Computed values

[DFT (PBEsol)] Nb3Ru4Pt in I4/mmm: volume = 15.2 Å³/atom
[r2SCAN meta-GGA] Ba3SrGe2O6 in P-3m1, No. 164: volume = 18.6 Å³/atom
[r2SCAN meta-GGA] MgSnB4 (magnesium tin boride) in P6/mmm, No. 191: volume = 11.2 Å³/atom
[TPSS] Cs5AgO2Te in P4/mmm: volume = 40.2 Å³/atom
[DFT (PBEsol)] RbVBr3 (rubidium vanadium bromide) in P63/mmc, No. 194, -0.75% axial strain in the [1-100] direction: volume = 29.3 Å³/atom; vs observed: unstrained RbVBr3 (P63/mmc): volume = 29.85 Å³/atom (diffraction)
[DFT (PBEsol)] GaAl5P5N in P3m1, No. 156: volume = 18.7 Å³/atom
[HSE06 hybrid DFT] YZrNO2 in I212121: volume = 13.2 Å³/atom
[r2SCAN meta-GGA] orthorhombic lanthanum lutetium oxide: volume = 14.7 Å³/atom
[HISS] La3Zn2N3P2 in I4/mmm: volume = 16.9 Å³/atom
[DFT (PBEsol)] intermetallic SrCaBi6 in Cmmm, No. 65, Cmmm ordering: volume = 30.4 Å³/atom
[MACE-MPA-0 (machine-learned potential)] ilmenite magnesium titanium trioxide, ordered R-3 structure with 25% unlike-atom pairs: volume = 10.6 Å³/atom; vs observed: MgTiO3 (R-3): volume = 10.25 Å³/atom (diffraction)
[PET-MAD-S 1.6+D3(BJ) (machine-learned potential)] BaLaSe2F in P4/nmm, No. 129: volume = 27.9 Å³/atom
[CHGNet 0.3.0 (machine-learned potential)] CdSnS (cadmium tin sulfide) in P3m1, No. 156, (0001) biaxial strain, ε = +1.2%: volume = 24.6 Å³/atom
[MACE-MPA-0 (machine-learned potential)] SrRuO3 in P63mc, at 20 GPa: volume = 11.8 Å³/atom; vs observed: SrRuO3 (Pnma) at ambient pressure: volume = 12.08 Å³/atom (diffraction)
[r2SCAN meta-GGA] CsCl-type InLa (remark: doubtful): volume = 31.0 Å³/atom
[r2SCAN meta-GGA] Ba3In2O6 (barium indium oxide) in I4/mmm, No. 139, (001) biaxial strain, ε = -1.6%: volume = 17.1 Å³/atom; vs observed: unstrained Ba3In2O6 (I4/mmm): volume = 17.33 Å³/atom (diffraction)
[PET-OMat-S (machine-learned potential)] intermetallic Rh3Cu7 in Cm, No. 8: volume = 12.6 Å³/atom
[optB86b-vdW] BeSe2 (beryllium selenide) in Pnnm, No. 58, at p = 6 GPa: volume = 16.5 Å³/atom
[rVV10] Sb2Se2Te in R-3m, No. 166, +1% axial strain in the [11-20] direction: volume = 30.1 Å³/atom; vs observed: unstrained Sb2Se2Te (R3m): volume = 28.79 Å³/atom (diffraction)
[PET-OMAD-S (machine-learned potential)] Sc8AlInBi2N4 in Imm2, No. 44, (001) biaxial strain, ε = +2%: volume = 17.2 Å³/atom
[DFT (PBEsol)] BaIrGeO6 in P312, No. 149, (0001) biaxial strain, ε = +1% (remark: doubtful): volume = 14.6 Å³/atom
[r2SCAN+SOC] Sc2AlSi2 in Immm: volume = 17.5 Å³/atom
[r2SCAN meta-GGA] LaAu6Si2 in P4/mmm, -0.8% biaxial strain in the (001) plane: volume = 18.7 Å³/atom
[SOGGA] RaAs2O6 in P-31m, No. 162, +0.8% axial strain in the [1-100] direction: volume = 14.0 Å³/atom